First-principles data

We ran r2SCAN on Ge1 Hg1 Na2 S4 (No. 31) and found that its net magnetic moment is 0.00 μB/atom.
When I1 Sb2 Te2 (No. 139) is calculated with r²SCAN, from the Fermi surface, the mean plasma frequency is 5.58 eV.
When Hf1 Mo3 O8 (No. 186) (compare: mixture) is calculated with PBEsol, the volume in PBEsol is 11.92 Å³ per atom and the formation energy in PBEsol is -2.303 eV per atom.
We ran HSE06 on Cs2 Te3 (No. 36) and found that its net magnetic moment is 0.00 μB/atom.
When Fe2 O4 Sr1 (No. 4) is calculated with r²SCAN, at 300 K with vibrations, the volume at 300 K with vibrations by r2SCAN is 14.87 Å³ per atom. In experiments on Fe2 O4 Sr1 (P21/c), the volume is 14.32 Å³/atom (diffraction).
We ran r²SCAN, from the Fermi surface on TiIn2 (P6/mmm) and found that its mean plasma frequency in r2SCAN is 4.13 eV.
We ran r2SCAN on Ni1 Pa1 Sn1 (No. 216) and found that its net magnetic moment is 0.28 μB/atom.
We ran Ziman's formula (on r²SCAN's electron-phonon coupling, with PBEsol's spin-orbit correction) on Au1 Cs1 Zn2 (No. 160) (spin-orbit: if heavy) and found that its rise of the phonon-limited resistivity with temperature at 300 K in r2SCAN, with any correction for spin-orbit coupling is 0.342 % per K.
We ran r²SCAN+rVV10 on As2 Si1 Zn1 (No. 26) and found that its net magnetic moment is 0.00 μB/atom.
We ran r²SCAN+rVV10 on the (116) face of Al2 Bi1 In1 Sb2 (No. 119) and found that its surface energy is 0.62 J/m2.
When B4 N2 Nb5 (No. 71) is calculated with r2SCAN, the shear modulus is 203 GPa and the Young's modulus is 498 GPa.
We ran r2SCAN on W2GeSi3 (P4mm) and found that its bulk modulus is 222 GPa.
We ran r²SCAN+rVV10 on the (113) face of Bi1 Se2 Tl1 (No. 123) (remark: perhaps lowered by a distortion) and found that its surface energy is 0.25 J/m2.
We ran r2SCAN on the (211) face of Ba1 Ga1 O6 Sr1 Ta1 (No. 216) and found that its surface energy is 1.41 J/m2.
We ran PBEsol on the (103) face of Ru3 Sc1 Ti2 (No. 123) and found that its surface energy is 2.65 J/m2.
When N13 Si4 Ti7 (No. 166) is calculated with r2SCAN, the shear modulus is 94 GPa and the Young's modulus is 223 GPa.